Within PET-OMat-S (machine-learned potential), InGaZnO4 [R3m] (-4.5% uniaxial strain along [11-20]) is found to have a volume of 12.0 Å³/atom. 2H-ScCuO2 (-1% uniaxial deformation along [1-100]) was studied in r²SCAN+D3(BJ)-ATM, where its volume equals 12.5 Å³/atom. Measurements on unstrained ScCuO2 (P63/mmc) find a volume of 12.77 Å³/atom (50 K, diffraction). Within PBEsol, LiAgZnIn [F-43m] is found to have an elastic stiffness coefficient c44 of 50.12 GPa and a VRH Poisson's ratio of 0.378. Within LDA, the La-Al-Sn compound LaAlSn [P-6m2, hexagonal] is found to have a volume of 25.2 Å³/atom. Within PBEsol, the Au-Mn-Cu compound Au8MnCu3 [C2/m, monoclinic] (remark: doubtful: the cell and its end members may not have kept one structure) is found to have a ΔE_mix vs. I4/mmm Au2Cu and I4/mmm Au2Mn of 16.22 meV per atom. Within vdW-DF3-opt2, SiC2N4 [Pn-3m] (remark: without LO-TO splitting) is found to have a highest optical phonon frequency at Γ of 2437 cm^-1. Within PBEsol+D3(BJ), Mg2Zn2S3Te [R3m] (+0.75% biaxial strain in the (0001) plane) is found to have a strain energy per atom of 0.844 meV per atom and an average in-plane stress (σxx + σyy)/2 (tensile > 0) of 0.834 GPa. Ge5SSe2Te2 [R3m, rhombohedral] was studied in PBEsol (remark: without LO-TO splitting), where its highest optical phonon frequency at Γ equals 228 cm^-1. the beryllium carbide BeC2 [P4_2/mnm, tetragonal] was studied in BEEF-vdW, where its theoretical direct gap Eg,dir equals 2.456 eV. Within AK13, PbZnSSe [P6_3mc, hexagonal] is found to have a me* of 1.45 m_0. the zinc gallium aluminum oxide Zn2Ga3AlO8 [R-3m, rhombohedral] was studied in PBEsol, where its elastic stiffness coefficient c13 equals 110.7 GPa, its elastic stiffness coefficient c33 equals 337.5 GPa, its elastic stiffness coefficient c44 equals 76.95 GPa, its VRH Poisson's ratio equals 0.302, its longitudinal acoustic velocity (polycrystalline average) equals 7.268 km s⁻¹ and its transverse acoustic velocity vT in polycrystalline form equals 3.871 km s⁻¹. the Ru-Cu-Al compound RuCuAl6 [Fm-3m, cubic] was studied in r2SCAN, where its longitudinal acoustic velocity (polycrystalline average) equals 6.264 km s⁻¹, its transverse acoustic velocity vT in polycrystalline form equals 2.875 km s⁻¹ and its Debye temperature from elastic constants equals 397.9 K.